DFT results

Compound	Symmetry	System	experiment	Functional	Remark	Result
α-beryllium oxide	-	-	band gap = 10.6 eV (wurtzite)	WC	-	calculated bandgap energy 7.50 eV
Mo₄Ta	I4/mmm	-	-	r2SCAN	-	average DOS within approximately ±0.4 eV of the Fermi level 0.461 states/eV per atom
TeSe₂	C2	-	-	MS-PBEl	doubtful: it includes the strain energy of another functional's geometry	ΔE_f 0.04 eV atom⁻¹
TiAl₄GeO₁₀	Amm2	-	-	PBEsol	-	transverse wave speed c_T in a polycrystalline solid 4.980 km s⁻¹; θ_D from elastic constants 765.8 K
Al₄Ru₅Mo	P4/mmm	-	-	PET-MAD-S 1.6 (machine-learned potential)	-	lowest zone-centre optic mode frequency (negative when imaginary) 75.70 cm-1
InMgCsBr₂Cl₄	C2	-	-	r2SCAN	-	static dielectric constant κ 5.9
ZnTiSb	P4/nmm	-	-	HSE06	-	ΔE_f -0.17 eV atom⁻¹
Zn (zinc)	Fm3̄m	-	Zn (phase not stated): band gap = 0 eV (a metal, no gap)	vdW-DF3-opt2	-	calculated bandgap energy 0.00 eV
PdCaO₃	C2/m	-	-	r2SCAN	-	electron band mass 2.31 m_0
AlGa₂B₃N₂P₄	Cm	+0.75% (001) biaxial strain	-	PBEsol	without LO-TO splitting	highest-frequency Γ mode without LO–TO splitting 910 cm-1
Ca₂BaBr₆	P3̄1m	[0001] axis strained uniaxially by +1.2%	-	TPSS	-	calculated bandgap energy 5.12 eV
SiS₂ (silicon disulfide)	Pnnm	-	-	HISS	-	calculated bandgap energy 2.08 eV
monoclinic hafnium molybdate	C2/c	[100] axis strained uniaxially by +3%	-	r2SCAN	-	strain energy 3.549 meV/atom; uniaxial stress (+ tensile, − compressive) 3.026 GPa
Sn₄AuAgMg₂Ba₄	Imm2	-	-	r2SCAN	-	average DOS within approximately ±0.4 eV of the Fermi level 0.738 states/eV per atom
B2 PdAl	Pm-3m	+1.12% shear strain between [110] and [001]	-	r2SCAN	-	lowest zone-centre optic mode frequency (negative when imaginary) 230.4 cm-1
ZnMgO₂	R3m	biaxially strained by +2% in the (0001) plane, cell otherwise fixed	-	GLLB-SC	-	electron band mass 0.32 m_0
ZnScMg₂	P4mm	-	-	WC	doubtful: it includes the strain energy of another functional's geometry	ΔE_f -0.14 eV atom⁻¹
CdPb2S3	Immm	-	-	PBEsol	-	transverse wave speed c_T in a polycrystalline solid 1.935 km s⁻¹; θ_D from elastic constants 224.5 K
WNb₂TaP₄	Pmm2	-	-	PET-OMat-S (machine-learned potential)	-	shear modulus (VRH average) 109.3 GPa; Young's modulus (Voigt–Reuss–Hill average) 277.0 GPa; Poisson's ratio ν_H in the Hill approximation 0.267; isotropic aggregate V_P 6.204 km s⁻¹; transverse wave speed c_T in a polycrystalline solid 3.500 km s⁻¹; θ_D from elastic constants 463.1 K
La₄S₄TeSe	C2/m	-	-	HSE06	-	frequency of the highest optical mode at Γ in the computed cell 291.7 cm-1
MgAs₂O₆	P3̄1m	[112̄0] axis strained uniaxially by -1.6%	-	LDA	-	V/N 9.9 Å³/atom
Be₂Li₃NaTe₄	Cm	-	-	r2SCAN+rVV10	-	V/N 22.8 Å³/atom
IrRu₃	Pmm2	-	-	HSE06	-	calculated bandgap energy 0.00 eV
Ba₄SbTe₂Cl	I4/mmm	-	-	r2SCAN+D4	-	hole effective mass m_h* harmonically averaged over directions 0.410 m_0